Simulation summary

indium bismuthide [Immm], ε_[100] = -0.5%, uniaxial / PBEsol / longest In bond length in the first coordination shell 3.295 Å / mean ε_trans 0.100 %
Pb3Zr2SnO9 [P4mm], same cell size and shape as Pb3Ti2SnO9 / PBEsol / mean nearest-neighbour (NN) spacing 2.085 Å / ⟨d⟩ from the Zr site to its 6 NNs 2.050 Å
MgGeNP [P3m1] / r2SCAN (remark: without LO-TO splitting) / highest-frequency Γ mode without LO–TO splitting 721 cm^-1
hcp cobalt [P63/mmc] / PBE / atomic volume 10.8 A^3/atom [experiment: volume 11.07 Å³/atom (diffraction)]
Ge3Si7 [Cm], applied [001]–[010] shear of +4.5% / LDA / E(ε) − E(0) 7.056 meV atom⁻¹ / shear stress 2.466 GPa
LuSc6AlN8 [Pmm2] / MACE-MPA-0 (machine-learned potential) / E_form -1.81 eV/atom
ZrTi7N4 [Cm], -2% biaxial strain in the (001) plane / GFN1-xTB (tight binding) (remark: doubtful: it relaxed to a cell whose proportions differ from the given one's by over 8%) / atomic volume 12.0 A^3/atom
InGaAlSb3 [P3m1] / MACE-MPA-0 (machine-learned potential) / atomic volume 31.8 A^3/atom
HfNb2O6 [C222] / LDA / DOS near E_F (about ±0.2 eV) 0.619 states/eV per atom
AlCo [P-6m2], same cell size and shape as TiCo / PBEsol / DOS near E_F (about ±0.2 eV) 0.672 states/eV per atom / average Fermi velocity 4.349 10⁵ m/s / degree of spin polarisation around E_F -29.10 % / largest on-site spin moment 0.716 μ_B
Cu2PbTiO4 [I-4m2] / PBE / E_form -1.26 eV/atom
ScAlN2 [P3m1], -2.4% uniaxial strain along [11-20] / PBEsol / atomic volume 12.2 A^3/atom